According to revPBE, Ba2WTeO8 [I-4] (remark: doubtful: it includes the strain energy of another functional's geometry) has an energy of formation of -2.05 eV per atom.

According to DFT (LDA), trigonal barium silicide [P-3m1] (remark: doubtful: it includes the strain energy of another functional's geometry) has an energy of formation of -0.44 eV per atom. As measured, BaSi2 (Pnma) has a formation enthalpy of -140 kJ/mol (powder, Knudsen effusion vapour pressures).